Computed values

NaCl-type LaTe by GGA-PBEsol => density 6.788 g/cm³, mean distance to the nearest neighbour 3.194 Å, lattice constant a 6.389 Å, mean distance from the Te site to its 6 nearest neighbours 3.194 Å [observed: density = 6.68 g/cm³ (cubic, theoretical density), a = 6.41 Å (rock-salt)]
CSiO4 (I4_1md, #109), under uniaxial strain of +1.2% in the [110] direction by GGA-PBEsol => mean electron mass 0.48 electron masses
ZnMgTe2 (Cm, #8) by r²SCAN => energy of formation -0.80 eV per atom
SnZnBr6, ultrathin sheet by GGA-PBEsol (remark: doubtful) => hole mass (harmonic mean over directions) 0.885 m_e
Ni2Fe (I4/mmm, #139), under biaxial strain of +1.6% in the (001) plane by EAM (force field) => energy relative to the unstrained cell 3.427 meV/atom, mean in-plane stress, positive in tension 3.134 GPa
AlGaP2 (P3m1, #156), under uniaxial strain of -3% in the [11-20] direction by PBE+D3(BJ) => static permittivity 11.2
Cr2NaK3O8 (P-3m1, #164), at p = 3 GPa by PET-OMAD-S (machine-learned potential) => volume 14.5 Å³ per atom [observed: Cr2NaK3O8 (P-3m1) at ambient pressure: volume = 15.96 Å³/atom (diffraction)]
CoMnSb4 (P2/m, #10) by GGA-PBEsol => lattice constant a 5.682 Å, lattice constant b 3.299 Å, lattice constant c 6.469 Å, density 8.230 g/cm³, mean distance to the nearest neighbour 2.534 Å, β of the conventional cell 90.03 °
MnGeO3 (R3c) by MACE-MPA-0 (machine-learned potential) => volume 10.6 Å³ per atom [observed: MnGeO3 (Pbca): volume = 12.07 Å³/atom (diffraction)]
ZnGeAl (P4mm, #99) by GGA-PBEsol => density of states within about 0.2 eV of the Fermi level 0.391 states/eV per atom, mean Fermi velocity 11.17 10⁵ m/s
antifluorite Na2S (Fm-3m), +0.5% biaxial strain in the (001) plane by GGA-PBE => lowest optical phonon at the zone centre (negative if imaginary) 179.7 cm⁻¹, mean electronic relative permittivity 3.487, long-wavelength refractive index (mean over directions) 1.867, birefringence (extraordinary less ordinary index) 0.000
GaInSe2 (P6_3mc, #186) by vdW-DF-cx => hole mass (harmonic mean over directions) 0.143 m_e
MgGeN2 (R3m, #160) by GGA-PBEsol => bulk modulus 139 GPa
Pb4GeSn3 (Cm) by r²SCAN => mean distance from the Pb site to its 4 nearest neighbours 2.912 Å
CSn3O8 (R3m, #160) by HSEsol => calculated smallest direct gap 2.013 eV
Zn3MgGeO6 (R3m, #160) by SevenNet-l3i5 (machine-learned potential) (remark: without LO-TO splitting) => top optical phonon 582 cm⁻¹